Simulation summary

Tl3SCl (#12) by rVV10 → transverse speed of sound in a polycrystal 0.931 km/s, elastic Debye temperature 99.29 K
lutetium aluminum niobium oxide (LuAlNb2O8) (#8) by TASK → calculated band gap 4.06 eV
Mg2CuPt3Zn6 (Imm2) by SevenNet-l3i5 (machine-learned potential) → volume 16.4 Å³/atom
calcium oxide (CaO), at 8 GPa by r2SCAN meta-GGA (remark: without LO-TO splitting) → top optical phonon 327 cm-1; vs lab value: CaO (Fm-3m) at ambient pressure: highest zone-centre phonon 295 cm⁻¹ (infrared dielectric response)